Simulation summary

formula & symmetry & measured & theory & result \\
\hline
CuSeO3 & Pbca & - & r2SCAN+U & ⟨V_Bader⟩(Cu) 10.5 Å^3; ⟨V_Bader⟩(Se) 14.0 Å^3; ⟨V_Bader⟩(O) 13.3 Å^3 \\
rhombohedral Cr2MnZnO6 & R3 & - & r2SCAN+U & Mn–O nearest-neighbor distance 1.91 angstrom; Cr–O nearest-neighbor distance 1.97 angstrom; Zn–O nearest-neighbor distance 1.97 angstrom \\
PbPdNpSe3 & P21/m & - & r2SCAN+rVV10 & calculated bandgap 0.00 eV \\
YZrRu2 & P4/mmm & - & r2SCAN meta-GGA & second-order elastic constant C11 295 GPa; second-order elastic constant C12 84.4 GPa; second-order elastic constant C13 85.1 GPa; second-order elastic constant C33 275 GPa; second-order elastic constant C44 54.3 GPa; second-order elastic constant C66 54.3 GPa \\
monoclinic TaBaFrS4 & P2_1/m & - & r2SCAN+rVV10 & Ta–S nearest-neighbor distance 2.26 angstrom; Ba–S nearest-neighbor distance 3.18 angstrom; Fr–S nearest-neighbor distance 3.59 angstrom \\
trigonal SnTl2F6 & P-3m1 & - & r2SCAN meta-GGA & electron effective mass in the ab plane 0.58 m0; me* along c 0.69 m0 \\
YFeCo3B & P6/mmm & - & r2SCAN meta-GGA & Vzz at the B nucleus -0.29 ×10²¹ V/m²; quadrupole asymmetry parameter for boron 0.00; magnitude of the B quadrupole coupling constant 0.283 MHz; highest ν_NQR(B) 0.142 MHz \\
NiRh2Pt & P4/mmm & - & r2SCAN meta-GGA & mean atoms-in-molecules (AIM) charge on Ni 0.39 e; mean atoms-in-molecules (AIM) charge on Rh 0.02 e; mean atoms-in-molecules (AIM) charge on Pt -0.42 e \\
monoclinic MnLi2GeSe4 & Pc & - & r2SCAN meta-GGA & Vzz at the Mn nucleus -1.12 ×10²¹ V/m²; quadrupole asymmetry parameter for manganese 0.62; magnitude of the Mn quadrupole coupling constant 8.96 MHz; highest ν_NQR(Mn) 2.53 MHz; Vzz at the Ge nucleus 0.60 ×10²¹ V/m²; quadrupole asymmetry parameter for germanium 0.19 \\
tetragonal TaRb3Cl7 & P4/mbm & - & r2SCAN+rVV10 & ⟨V_Bader⟩(Rb) 29.3 Å^3; ⟨V_Bader⟩(Ta) 12.0 Å^3; ⟨V_Bader⟩(Cl) 32.9 Å^3 \\
orthorhombic Cr2YLuO8 & F222 & - & r2SCAN+U & effective mass of holes in the a direction 2.4 m0; b-axis hole effective mass 8.8 m0; hole effective mass along c 11 m0 \\
monoclinic V2NiS6 & C2/m & - & r2SCAN+rVV10 & second-order elastic constant C46 -3.4 GPa \\
triclinic VZr15O32 & P1 & - & r2SCAN+U & second-order elastic constant C24 32.4 GPa; second-order elastic constant C25 3.4 GPa; second-order elastic constant C26 4.5 GPa; second-order elastic constant C34 -13.9 GPa; second-order elastic constant C35 6.5 GPa; second-order elastic constant C36 3.1 GPa \\
tetragonal Sn3InLa12 & P4/mmm & - & r2SCAN meta-GGA & La-5d N(EF) per eV per La atom 1.21; La-4f N(EF) per eV per La atom 0.13; In-5s N(EF) per eV per In atom 0.014; In-5p N(EF) per eV per In atom 0.31; Sn-5s N(EF) per eV per Sn atom 0.012; Sn-5p N(EF) per eV per Sn atom 0.27 \\
C8H10N4O2 & P21/c & volume = 8.92 Å³/atom (133 K, diffraction) & r2SCAN+rVV10 & average volume per atom 8.4 A^3/atom \\
monoclinic Ni4Ti2HfAs4 & Pm & - & r2SCAN meta-GGA & 4s-projected electron count per As site in the occupied bands 1.6; EF-referenced center of mass of the occupied As 4s partial DOS -12.36 eV; 4p-projected electron count per As site in the occupied bands 3.9; EF-referenced center of mass of the occupied As 4p partial DOS -4.57 eV \\